DFT results

tetragonal RbNa2SbO4 (I-42m, #121) | r2SCAN+D3(BJ) | cell volume per atom 16.6 A^3/atom
CuMnAs (P4/nmm) | WC (remark: not the ground state) | magnetic moment 0.92 Bohr magnetons per atom
orthorhombic ordered CaInI2.5Cl0.5 (Amm2, #38) | vdW-DF-cx | E_f -1.68 eV per atom
trigonal CaGeSeO6 (P312, #149) | HISS+SOC (remark: doubtful) | harmonic average of the effective mass of holes over crystal directions 4.370 mₑ
tetragonal Rh6ZnAgGa4 (I4/mmm, #139) | DFT-HSE06 | E_f -0.73 eV per atom
tetragonal Mg4IrCu (I422, #97), at a pressure of 5 GPa | AM05 | cell volume per atom 16.8 A^3/atom
tetragonal BeZnS2 (P-4m2, #115), (001) in-plane biaxial strain of -3% | rSCAN | elastic strain energy 13.94 meV atom⁻¹ | direction-averaged in-plane stress σip (positive for tension) -4.469 GPa
ZrCrN (P4/nmm) | SCAN | density of states within about 0.2 eV of the Fermi energy 0.537 states/eV per atom
monoclinic Cd3Sc3As3SeS2 (Cm, #8) | DFT-PBEsol (remark: doubtful: it relaxed to a cell whose proportions differ from the given one's by over 8%) | harmonic average of the effective mass of holes over crystal directions 1.580 mₑ | Hill-averaged shear modulus GH 10.48 GPa | VRH-averaged elastic modulus E 29.62 GPa | maximum zone-centre vibrational frequency of the computational cell 330.9 cm-1 | energy of mixing ΔE_mix (reference states: CdScAsS and CdScAsSe, both in space group R3m) -0.090 meV atom⁻¹ | Voigt-Reuss-Hill Poisson ratio ν_VRH 0.412
BaCaBiF (P4/nmm) | PBEsol+D3 | E_f -2.17 eV per atom
BaCa2Bi2 (P-3m1) | WC (remark: doubtful) | effective mass of electrons 0.49 mₑ
rhombohedral MgO (magnesium oxide) (R3m, #160), using the ZnO cell parameters | DFT-r2SCAN | calculated band gap 4.39 eV; vs experimental value: unstrained MgO (Fm-3m): band gap 7.77 eV (reflectance)
trigonal HfZr2S2Se4 (P3m1, #156), (0001) in-plane biaxial strain of +1.5% | HSE06+D3(BJ) | calculated band gap 0.95 eV
BaSr2Ga3Sn3H3 (R3) | DFT-r2SCAN | volumetric mass density 5.336 g/cm^3 | average nearest-neighbor distance 2.185 Å | lattice parameter a 7.770 Å | unit cell dimension c 15.73 Å | average first-shell bond length around the Ga site 1.717 Å
orthorhombic AlBNP (Pmc21, #26), ε_biax = +3% in the (001) plane, all other strains zero | DFT-r2SCAN | average nearest-neighbor distance 1.806 Å | minimum first-shell coordination distance d_min of P 2.078 Å | largest P–ligand distance in the first coordination shell 2.078 Å
monoclinic Ga4SiO8 (C2/m, #12), (001) in-plane biaxial strain of +1.5% | DFT-r2SCAN | cell volume per atom 10.7 A^3/atom
triclinic HfZrTiTeO5 (P1, #1) | r2SCAN+D3(BJ) (remark: without LO-TO splitting) | highest-frequency Γ mode without LO–TO splitting 661 cm-1
Mg3Sr (Fm-3m) | r2SCAN-L | density of states within about 0.2 eV of the Fermi energy 0.633 states/eV per atom | average Fermi velocity 5.346 10⁵ m/s
Ni3PdIn4 (Im-3m) | DFT-PBEsol | density of states within about 0.4 eV of the Fermi energy 0.462 states/eV per atom | maximum zone-centre vibrational frequency of the computational cell 210.4 cm-1 | energy of mixing ΔE_mix (reference states: PdIn and NiIn, both in space group Pm-3m) 22.68 meV atom⁻¹
tetragonal ZnAg (P4/nmm, #129) | WC (remark: doubtful) | average Fermi velocity 11.34 10⁵ m/s
rhombohedral Y3C (R-3m, #166) | DFT-PBEsol | in-plane ρ0 × λ (⊥ c) 18.60 10⁻¹⁶ Ω m² | out-of-plane (c-axis) ρλ product 18.53 10⁻¹⁶ Ω m²
BaZnOS (P3m1) | HISS+SOC | lowest optical-branch frequency at the BZ center (negative for an imaginary mode) 84.87 cm-1
rhombohedral ZnGa4As4S (R3m, #160) | PET-OMat-S (machine-learned potential) | lowest optical-branch frequency at the BZ center (negative for an imaginary mode) 41.69 cm-1
cubic TiNb2V (F-43m, #216) | DFT-HSE06 | E_f 0.13 eV per atom
orthorhombic Ta2NbCN2 (Imm2, #44) | DFT-r2SCAN | lattice parameter a 5.853 Å | lattice parameter b 9.195 Å | unit cell dimension c 5.203 Å | volumetric mass density 11.74 g/cm^3 | average nearest-neighbor distance 2.089 Å
monoclinic LiReCl6 (C2/m, #12) | DFT (LDA) (remark: doubtful: it includes the strain energy of another functional's geometry) | E_f -1.04 eV per atom
Rb5NaH6 (P-62m) | DFT-r2SCAN | volumetric mass density 2.595 g/cm^3 | average nearest-neighbor distance 2.789 Å | lattice parameter a 6.940 Å | unit cell dimension c 6.999 Å | mean separation ⟨d⟩ between sodium and its 6 closest neighbors 2.711 Å | mean separation ⟨d⟩ between rubidium and its 6 closest neighbors 2.944 Å
rhombohedral YAl3O6 (R3, #146), under uniaxial strain of +1.5% in the [0001] direction | DFT-PBEsol | cell volume per atom 9.7 A^3/atom
rhombohedral ordered AlP0.5Sb0.5 (R3m, #160), under uniaxial strain of +1.5% in the [0001] direction | DFT-r2SCAN (remark: without LO-TO splitting) | highest-frequency Γ mode without LO–TO splitting 426 cm-1
monoclinic SrN (strontium mononitride) (C2/m, #12) | AM05 | calculated band gap 0.00 eV
Ca2Ga4SO7 (R3m) | SevenNet-0 (machine-learned potential) (remark: without LO-TO splitting) | highest-frequency Γ mode without LO–TO splitting 652 cm-1
monoclinic OsInO4 (P21/c, #14) | MACE-MPA-0 (machine-learned potential) | Hill-averaged shear modulus GH 66.25 GPa | VRH-averaged elastic modulus E 175.9 GPa | maximum zone-centre vibrational frequency of the computational cell 628.4 cm-1 | Voigt-Reuss-Hill Poisson ratio ν_VRH 0.328 | longitudinal sound velocity vl (polycrystalline) 5.547 km/s | speed of sound (shear waves, polycrystal) 2.809 km/s